Computed values

HSE run on cesium aluminum telluride (CsAlTe₂) (Immm), at p = 8 GPa finished: lattice constant a = 6.080 Å, lattice constant b = 7.410 Å, lattice constant c = 10.96 Å, density = 5.583 g/cm³, mean distance to the nearest neighbour = 2.768 Å, shortest distance from Cs to its first shell of neighbours = 3.438 Å
HSE06+D3 run on C₇H₃ClN₂O₂ (P-1), uniaxially strained by +1.6% along [010] finished: lattice constant a = 7.086 Å, lattice constant b = 7.817 Å, lattice constant c = 7.724 Å, density = 1.596 g/cm³, mean distance to the nearest neighbour = 1.222 Å, shortest distance from O to its first shell of neighbours = 1.220 Å [experimental value: C7H3ClN2O2 (P-1): a = 7.226, b = 7.761, c = 7.797 Å (single crystal, 294 K, single-crystal X-ray diffraction, on the paper's own axes)]
GGA-PBEsol run on ZrNbMn₂ intermetallic (I4₁/amd), AFM stacking of FM (001) layers finished: lattice constant a = 6.169 Å, lattice constant c = 12.31 Å, density = 8.336 g/cm³, mean distance to the nearest neighbour = 2.620 Å
HSE06+D3 run on C₆H₄ClNO₂ (P-1), at p = 3 GPa finished: lattice constant a = 3.525 Å, lattice constant b = 5.532 Å, lattice constant c = 14.14 Å, density = 1.942 g/cm³, mean distance to the nearest neighbour = 1.194 Å, shortest distance from C to its first shell of neighbours = 1.078 Å [experimental value: C6H4ClNO2 (P-1): a = 3.741, b = 5.761, c = 14.737 Å (single crystal, 90 K, single-crystal X-ray diffraction, on the paper's own axes)]
r²SCAN run on SnGe₂SeTe₂ (Cm), uniaxially strained by +0.75% along [010] finished: lattice constant a = 18.66 Å, lattice constant b = 4.235 Å, lattice constant c = 4.369 Å, density = 5.826 g/cm³, mean distance to the nearest neighbour = 2.744 Å, shortest distance from Ge to its first shell of neighbours = 2.619 Å
HSE run on γ-Bi₂Sn₂O₇ finished: lattice constant a = 10.61 Å, density = 8.546 g/cm³, mean distance to the nearest neighbour = 2.127 Å
r²SCAN run on scandium rhodium boride (Sc₂Rh₆B) (Fm-3m) finished: lattice constant a = 7.977 Å, density = 9.398 g/cm³, mean distance to the nearest neighbour = 2.230 Å
GGA-PBEsol run on Mn₂Fe₃Co₂Pt intermetallic (C2/m), uniaxially strained by +3.6% along [001] finished: lattice constant a = 8.242 Å, lattice constant b = 5.671 Å, lattice constant c = 5.976 Å, density = 10.16 g/cm³, mean distance to the nearest neighbour = 2.501 Å, shortest distance from Mn to its first shell of neighbours = 2.501 Å
r²SCAN+D3(BJ) run on ZnGa₂SiO₆ (P-6m2) finished: lattice constant a = 3.125 Å, lattice constant c = 12.21 Å, density = 5.287 g/cm³, mean distance to the nearest neighbour = 1.811 Å
r²SCAN run on HfRh₅ intermetallic (Cmmm), at p = 4 GPa finished: lattice constant a = 3.846 Å, lattice constant b = 11.68 Å, lattice constant c = 3.849 Å, density = 13.31 g/cm³, mean distance to the nearest neighbour = 2.693 Å, shortest distance from Hf to its first shell of neighbours = 2.721 Å
HSE run on Li₃MoO₃F₃ (R3) finished: lattice constant a = 5.057 Å, lattice constant c = 13.94 Å, density = 3.579 g/cm³, mean distance to the nearest neighbour = 1.885 Å
r²SCAN run on orthorhombic Cu₂GeSe₃ (Imm2), uniaxially strained by +2.25% along [010] finished: lattice constant a = 3.986 Å, lattice constant b = 11.99 Å, lattice constant c = 5.468 Å, density = 5.549 g/cm³, mean distance to the nearest neighbour = 2.396 Å, shortest distance from Ge to its first shell of neighbours = 2.388 Å [experimental value: Cu2GeSe3 (Imm2): a = 11.86, b = 3.96, c = 5.485 Å (on the paper's own axes); unstrained Cu2GeSe3 (Imm2): density 5.57 g/cm³]
r²SCAN run on β-Fe₂PO₅ (I4₁/amd) (remark: not the ground state) finished: lattice constant a = 5.351 Å, lattice constant c = 12.52 Å, density = 4.126 g/cm³, mean distance to the nearest neighbour = 1.728 Å [experimental value: a = 5.342, c = 12.485 Å (17 K, diffraction); Fe2PO5 (Pnma): density 4.18 g/cm³ (single crystal, direct density measurement)]
HSE06+D3 run on C₆H₁₆O₁₄ (P-1), at p = 4 GPa finished: lattice constant a = 5.945 Å, lattice constant b = 6.565 Å, lattice constant c = 7.009 Å, density = 2.200 g/cm³, mean distance to the nearest neighbour = 1.051 Å, shortest distance from H to its first shell of neighbours = 0.972 Å
GGA-PBEsol run on Zn2SiO4 (I-42d), -2% uniaxial strain along [001] finished: lattice constant a = 7.090 Å, lattice constant c = 6.309 Å, density = 4.668 g/cm³, mean distance to the nearest neighbour = 1.736 Å, shortest distance from Zn to its first shell of neighbours = 1.959 Å, longest distance from Zn to its first shell of neighbours = 1.962 Å [experimental value: unstrained Zn2SiO4 (I-42d): a = 7.007, c = 6.464 Å (diffraction structure refinement); unstrained Zn2SiO4 (willemite, R-3): density 4 g/cm³ (specific gravity of mineral)]
r²SCAN run on MoRu5 (Cmmm), -1% biaxial strain in the (001) plane finished: lattice constant a = 3.774 Å, lattice constant b = 11.40 Å, lattice constant c = 3.853 Å, density = 12.05 g/cm³, mean distance to the nearest neighbour = 2.662 Å, shortest distance from Ru to its first shell of neighbours = 2.643 Å
r²SCAN run on α-Na₂UO₄ finished: lattice constant a = 5.686 Å, lattice constant b = 9.691 Å, lattice constant c = 3.511 Å, density = 5.975 g/cm³, mean distance to the nearest neighbour = 2.117 Å, shortest distance from U to its first shell of neighbours = 1.918 Å [experimental value: a = 9.762, b = 5.729, c = 3.496 Å (295 K, on the paper's own axes); Na2UO4 (phase not stated): density 5.51 g/cm³]
r²SCAN run on SnSi7C2 (Cm), +0.8% biaxial strain in the (001) plane finished: lattice constant a = 12.08 Å, lattice constant b = 3.653 Å, lattice constant c = 8.899 Å, density = 3.283 g/cm³, mean distance to the nearest neighbour = 2.124 Å, shortest distance from Si to its first shell of neighbours = 1.911 Å
r²SCAN run on ordered Sn₀.₅Si₀.₅O₂ (P312), under biaxial strain of +1.5% in the (0001) plane finished: lattice constant a = 5.379 Å, lattice constant c = 19.00 Å, density = 2.941 g/cm³, mean distance to the nearest neighbour = 1.760 Å, shortest distance from Si to its first shell of neighbours = 1.603 Å, longest distance from Si to its first shell of neighbours = 1.631 Å
HSE run on silver aluminum sulfide (AgAlS₂) (P3m1) finished: lattice constant a = 3.517 Å, lattice constant c = 6.853 Å, density = 4.500 g/cm³, mean distance to the nearest neighbour = 2.411 Å, shortest distance from S to its first shell of neighbours = 2.376 Å, longest distance from S to its first shell of neighbours = 2.712 Å [experimental value: a = 3.5, c = 6.84 Å (diffraction); AgAlS2 (chalcopyrite, I-42d): density 3.94 g/cm³]
GGA-PBEsol run on Mn2RhAuSb2 (P-4m2) finished: lattice constant a = 4.309 Å, lattice constant c = 6.335 Å, density = 9.225 g/cm³, mean distance to the nearest neighbour = 2.635 Å
r²SCAN run on CdNb2O6 (C2/m), -1.2% biaxial strain in the (001) plane finished: lattice constant a = 9.875 Å, lattice constant b = 3.741 Å, lattice constant c = 7.107 Å, density = 5.492 g/cm³, mean distance to the nearest neighbour = 1.901 Å, shortest distance from Cd to its first shell of neighbours = 2.254 Å [experimental value: unstrained CdNb2O6 (Pbcn): density 5.93 g/cm³ (single crystal, 290 K)]
r²SCAN+D3(BJ) run on molybdenum vanadium selenide (Mo₃VSe₈) (P-6m2) finished: lattice constant a = 3.312 Å, lattice constant c = 25.86 Å, density = 6.558 g/cm³, mean distance to the nearest neighbour = 2.517 Å
GGA-PBEsol run on TiCoNiCu intermetallic (Pmmm) finished: lattice constant a = 3.337 Å, lattice constant b = 3.616 Å, lattice constant c = 3.791 Å, density = 8.314 g/cm³, mean distance to the nearest neighbour = 2.460 Å
r²SCAN+D3(BJ) run on ordered Ta₀.₅Nb₀.₅S₂ (P-3m1), under biaxial strain of -1% in the (0001) plane finished: lattice constant a = 3.292 Å, lattice constant c = 24.11 Å, density = 5.899 g/cm³, mean distance to the nearest neighbour = 2.460 Å, shortest distance from Ta to its first shell of neighbours = 2.458 Å, longest distance from Ta to its first shell of neighbours = 2.460 Å
r²SCAN run on ordered Hg₀.₁₂₅Mg₀.₈₇₅S₀.₇₅Se₀.₂₅ (P3m1) finished: lattice constant a = 4.073 Å, lattice constant c = 26.60 Å, density = 3.133 g/cm³, mean distance to the nearest neighbour = 2.468 Å
GGA-PBEsol run on hcp Ni (P63/mmc), +3% uniaxial strain along [0001] finished: lattice constant a = 2.428 Å, lattice constant c = 4.135 Å, density = 9.231 g/cm³, mean distance to the nearest neighbour = 2.428 Å, shortest distance from Ni to its first shell of neighbours = 2.428 Å, longest distance from Ni to its first shell of neighbours = 2.498 Å [experimental value: unstrained Ni (fcc, Fm-3m): density 8.9 g/cm³ (298 K); unstrained Ni (α, hcp, P63/mmc): a = 2.5, c = 4.09 Å]
HSE run on cobalt tungsten silicide (Co₂WSi₃) (P-4m2), under biaxial strain of -0.8% in the (001) plane finished: lattice constant a = 3.801 Å, lattice constant c = 5.428 Å, density = 8.170 g/cm³, mean distance to the nearest neighbour = 2.334 Å, shortest distance from Si to its first shell of neighbours = 2.330 Å, longest distance from Si to its first shell of neighbours = 2.341 Å
r²SCAN run on ordered Cd₀.₂Hg₀.₄Zn₀.₄Se (R3m) finished: lattice constant a = 4.209 Å, lattice constant c = 104.2 Å, density = 6.477 g/cm³, mean distance to the nearest neighbour = 2.545 Å
r²SCAN run on Ta2VO6 (P42/mnm) (remark: not the ground state) finished: lattice constant a = 4.779 Å, lattice constant c = 9.125 Å, density = 8.108 g/cm³, mean distance to the nearest neighbour = 1.999 Å, shortest distance from O to its first shell of neighbours = 1.980 Å, longest distance from O to its first shell of neighbours = 2.108 Å [experimental value: a = 4.667, c = 9.129 Å (diffraction)]
r²SCAN run on Y₃As₂Bi (P-3m1), P-3m1-type order, 33% pairs of dissimilar atoms finished: lattice constant a = 4.207 Å, lattice constant c = 10.48 Å, density = 6.464 g/cm³, mean distance to the nearest neighbour = 2.956 Å
r²SCAN+D3(BJ) run on Hg3GeO4 (P1), -0.75% biaxial strain in the (100) plane finished: lattice constant a = 5.234 Å, lattice constant b = 5.480 Å, lattice constant c = 5.674 Å, density = 8.929 g/cm³, mean distance to the nearest neighbour = 1.894 Å, shortest distance from Ge to its first shell of neighbours = 1.738 Å